{"formula": "TaSiAs", "sg": "P4/nmm", "xc": "r2SCAN", "room-temperature resistivity [uOhm cm]": 42.5, "measured": "TaSiAs (P4/nmm): resistivity = 398 μΩ cm (nanostructure, 725 nm, 300 K, four-terminal resistance)"}